Simulation summary

Within hybrid DFT (HSE06), B3PAsSb (No. 8) (-1.6% uniaxial strain along [100]) is found to have a theoretical direct band gap of 1.730 eV.

Cd3Zn3S2Se4 (P3m1) (+1.6% uniaxial strain along [1-100]) was studied in M06-SX, where its theoretical direct band gap equals 1.840 eV.

Within revM06, n = 3 Ruddlesden–Popper Ti3Sr4O10 is found to have a theoretical direct band gap of 5.720 eV.

Within hybrid DFT (HSE06), CdS (No. 186) is found to have a theoretical direct band gap of 2.114 eV. Measurements on CdS (sphalerite, F-43m) find a band gap of 2.4 eV.

Within N12-SX, V2ZnO6 (No. 5) (+1.8% shear strain between [010] and [001]) is found to have a theoretical direct band gap of 4.146 eV. In the lab, unstrained V2ZnO6 (C2/m) shows a smallest direct gap of 2.6 eV (powder, diffuse reflectance).

α-Sn (No. 227) (+2.4% biaxial strain in the (001) plane) was studied in hybrid DFT (HSE06) (remark: doubtful), where its theoretical direct band gap equals 0.360 eV. Experiment gives unstrained Sn (Fd-3m) a band gap of 0 eV (at an unstated temperature).

AgScSr2O4 (No. 123) (on the lattice of Ba2ScAgO4) was studied in hybrid DFT (HSE06), where its theoretical direct band gap equals 3.264 eV.

Cs3Rb2CuSb2 (R-3m) was studied in DFT (PBEsol), where its theoretical direct band gap equals 1.345 eV.

Within HSE06+D3(BJ), AlSiS (No. 166) (+1.5% biaxial strain in the (0001) plane) is found to have a theoretical direct band gap of 2.233 eV.

Cd3ZnSe4 (P3m1) was studied in DFT (PBEsol), where its theoretical direct band gap equals 0.564 eV.

RhRbCs2Cl6 (No. 225) (+3% shear strain between [110] and [001]) was studied in hybrid DFT (HSE06), where its theoretical direct band gap equals 3.507 eV.

BaTiP2S8 (P-3) (+4.5% biaxial strain in the (0001) plane) was studied in DD-RSH-CAM, where its theoretical direct band gap equals 1.942 eV.

Mg3CdO4 (C2/m) was studied in DFT-LDA, where its theoretical direct band gap equals 2.571 eV.

Within SCAN, ordered In0.25Al0.75Sb (No. 115) (on the lattice of GaAl3Sb4) is found to have a theoretical direct band gap of 1.223 eV.

Ag2LiSbS4 (No. 82) (+0.5% uniaxial strain along [110]) was studied in PBEsol+D3(BJ), where its theoretical direct band gap equals 0.831 eV.

Ga5P2As2Sb (R3m) was studied in hybrid DFT (HSE06), where its theoretical direct band gap equals 0.518 eV and its m_h* (harmonic average over directions) equals 0.188 m0.